Simulation summary

Crystal & Symmetry & System & Theory & Remark & Result & observed \\
\hline
BaSrAl$_4$O$_8$ & P$\bar{3}$1m & - & SevenNet-l3i5 (machine-learned potential) & - & shear modulus (Hill average) 46.58 GPa; Young's modulus (Hill average) 119.7 GPa; elastic constant C11 180.2 GPa; elastic constant C12 86.30 GPa; elastic constant C13 45.57 GPa; elastic constant C33 136.8 GPa & - \\
Sc3As2S & P63/mmc & - & DFT-PBEsol & - & density of states within about 0.4 eV of the Fermi level 0.327 states/eV per atom & - \\
Ta$_2$S$_5$ & Cmmm & - & DFT-HSE06 & - & calculated band gap 0.00 eV & - \\
Al$_3$Te$_2$Se$_2$ & C2/m & biaxially strained by -0.75% in the (100) plane & r2SCAN+rVV10 & - & density of states within about 0.2 eV of the Fermi level 0.212 states/eV per atom & - \\
Zr$_6$IrSb$_2$ & P$\bar{6}$2m & biaxially strained by -1.2% in the (0001) plane & DFT-PBEsol & - & density of states within about 0.2 eV of the Fermi level 0.849 states/eV per atom; energy relative to the unstrained cell 4.556 meV/atom; mean in-plane stress, positive in tension -2.759 GPa & - \\
Ag5Cu3 & P2/m & +1.6% biaxial strain in the (001) plane, other dimensions held & PET-OMAD-S (machine-learned potential) & - & energy relative to the unstrained cell 6.325 meV/atom; mean in-plane stress, positive in tension 4.117 GPa & - \\
Zr$_6$CN$_5$ & C2/m & uniaxially strained by +2% along [010] & DFT-r2SCAN & - & longest distance from Zr to its first shell of neighbours 2.354 Å; mean transverse strain -0.479 % & - \\
SrCoCdGa$_2$ & P4/mmm & - & DFT (LDA) & - & density of states within about 0.2 eV of the Fermi level 0.670 states/eV per atom & - \\
C20H10I8O4 & P-1 & - & DD-PBE0 & - & calculated smallest direct gap 3.589 eV & - \\
Zr$_3$Ta$_4$C$_7$ & R3m & biaxially strained by -3% in the (0001) plane & DFT-r2SCAN & - & calculated band gap 0.00 eV & - \\
silicon carbide & P3m1 & biaxially strained by -1% in the (11$\bar{2}$0) plane & MEAM (force field) & - & volume 10.2 Å³/atom & unstrained SiC (24-layer polytype, R3m): volume = 10.37 Å³/atom (diffraction) \\
LuAu$_2$ & P6/mmm & uniaxial [0001] strain of +3.6%, laterally clamped & r2SCAN+D4 & - & density of states within about 0.2 eV of the Fermi level 0.543 states/eV per atom; mean Fermi velocity 6.353 10⁵ m/s; uniaxial stress, positive in tension 3.925 GPa & - \\
C$_2$H$_3$AuClN & P2$_1$/m & 0.5 GPa & r2SCAN+D3(BJ) & - & hole mass (harmonic mean over directions) 2.612 m_e & - \\
ZrP$_2$O$_6$F$_2$ & P$\bar{3}$m1 & - & rev-vdW-DF2 & - & volume 13.8 Å³/atom & - \\
MnPt$_3$ & P4/mmm & - & optB88-vdW+SOC & - & density of states within about 0.4 eV of the Fermi level 0.872 states/eV per atom; largest spin moment on one atom 3.198 μB; largest orbital moment on one atom, in size 0.061 μB & MnPt3 (Cu3Au type, Pm-3m): ordered moment = 3.6 μB (for Mn, 77 K, neutron diffraction and magnetization) \\
NbMn$_4$Co & F$\bar{4}$3m & - & GAM & doubtful & formation energy 0.27 eV/atom & - \\